First-principles data

Crystal  Space group  Case  experiment  Theory  Remark  Result
KSbTe₂  #15  -  -  AM05  -  calculated minimum direct energy gap 1.061 eV
Cs3ReO4  I-42m  -  -  r²SCAN0  -  calculated minimum direct energy gap 4.367 eV
SnGe5  Imm2  -  -  HSEsol  doubtful  calculated minimum direct energy gap 0.378 eV
BiSb₃O₈  #5  (001) biaxial strain, ε = +3%  -  PBEsol+D3(BJ)  -  calculated minimum direct energy gap 2.317 eV
PtS₂ (platinum(IV) sulfide)  #186  with the lattice vectors of SnS₂  -  DFT-LDA  -  calculated minimum direct energy gap 1.114 eV
Al5P2As2Sb  R3m  -  -  PBEsol+SOC  doubtful: the gap is so narrow that the bands may be crossed or inverted  calculated minimum direct energy gap 0.500 eV
MoCl₃ (molybdenum(III) chloride)  #167  -  -  r²SCANh  -  calculated minimum direct energy gap 2.609 eV; highest spin magnetic moment among all atomic sites 2.208 Bohr magnetons
rhombohedral BiFeO3  R3c  -1% biaxial strain in the (10-10) plane  unstrained BiFeO3 (perovskite, R3c): ordered moment 3.7 μB (for Fe, neutron diffraction)  HSE  -  calculated minimum direct energy gap 3.515 eV; highest spin magnetic moment among all atomic sites 4.059 Bohr magnetons; strain energy E_s 1.067 meV/atom; mean in-plane normal stress in the tension-positive convention -1.342 GPa
Zn₂Hg₃Te₅  #119  -  -  HSE  -  calculated minimum direct energy gap 0.678 eV
Mg₃ScGaO₆  #160  -  -  HSE  -  calculated minimum direct energy gap 4.396 eV; reciprocal of the direction-averaged inverse hole effective mass 1.264 mₑ
Al₃GaP₂As₂  #38  uniaxial ε_[100] = +1.6%, ε_⊥ = 0  -  HSE  -  calculated minimum direct energy gap 2.066 eV
Sr2SbSnP  P21/m  on the lattice of Sr2SbSnAs  -  HSE  -  calculated minimum direct energy gap 1.120 eV
Ca₂Mg₂AsS₂Cl  #44  with the lattice vectors of Ca₂Mg₂AsSe₂Cl  -  HSE  -  calculated minimum direct energy gap 2.559 eV
GaS (gallium monosulfide)  #160  (0001) biaxial strain, ε = +1.5%  unstrained GaS (hexagonal, P63/mmc): smallest direct gap 3.05 eV  HSE06+D3(BJ)  -  calculated minimum direct energy gap 2.377 eV
RbKZnSn  #11  -  -  r²SCAN  -  calculated minimum direct energy gap 0.677 eV
GaAlSSe₂  #9  (001) biaxial strain, ε = -4.5%  -  GGA-PBEsol  -  calculated minimum direct energy gap 1.944 eV
LuSbO4  C2/m  -  -  HSE  -  calculated minimum direct energy gap 4.734 eV
RbCdSbBr3Cl3  P1  -1.6% uniaxial strain along [100]  -  r²SCAN0+SOC  -  calculated minimum direct energy gap 4.558 eV
wurtzite MgSe  P63mc  -  MgSe (zinc blende, F-43m): band gap 4.05 eV (300 K)  HSE  -  calculated minimum direct energy gap 3.668 eV
NaLiMgSe₂  #156  with the lattice vectors of NaLiMgS₂  -  MS1  -  calculated minimum direct energy gap 3.474 eV
In₃GaTeS₃  #6  (001) biaxial strain, ε = +0.5%  -  revM06  -  calculated minimum direct energy gap 3.470 eV
Sc₂AlN₃  #71  -0.5% uniaxial strain parallel to [001]  -  HSE  -  calculated minimum direct energy gap 2.887 eV; strain energy E_s 0.391 meV/atom; uniaxial tensile stress (negative in compression) -2.239 GPa
Sc₆AlN₇  #71  (001) biaxial strain, ε = +0.8%  -  HSE12s  -  calculated minimum direct energy gap 1.639 eV; strain energy E_s 2.299 meV/atom; mean in-plane normal stress in the tension-positive convention 4.196 GPa
SnPS₃  #148  -2% uniaxial strain parallel to [112̄0]  -  DD-r²SCANH  -  calculated minimum direct energy gap 2.680 eV
Cs2AgRhF6  Fm-3m  -  -  DD-r²SCANH  -  calculated minimum direct energy gap 5.849 eV
NaTlInNbTe₄  #23  -  -  LAK  -  calculated minimum direct energy gap 1.194 eV
Ag2InF5  Immm  -  -  optPBE-vdW  -  calculated minimum direct energy gap 0.938 eV
Ca2PbBr6  C2/m  +2.4% biaxial strain in the (001) plane  -  HSE06+D3(BJ)  -  calculated minimum direct energy gap 4.249 eV; strain energy E_s 3.797 meV/atom; mean in-plane normal stress in the tension-positive convention 0.758 GPa
BeZnSe2  Pna21  at 6 GPa  -  B1WC  -  calculated minimum direct energy gap 3.905 eV
Ba4H4IBr3  I4mm  -  -  DD-r²SCANH  -  calculated minimum direct energy gap 5.117 eV
Zn7Se4S2Te  Cm  -  -  HSE  -  calculated minimum direct energy gap 1.865 eV
SrSi2-type barium silicide  -  -  BaSi2 (Pnma): smallest direct gap 1.39 eV (film, 500 nm, 295 K, direct absorption edge from photocurrent spectrum)  mBJ  -  calculated minimum direct energy gap 0.331 eV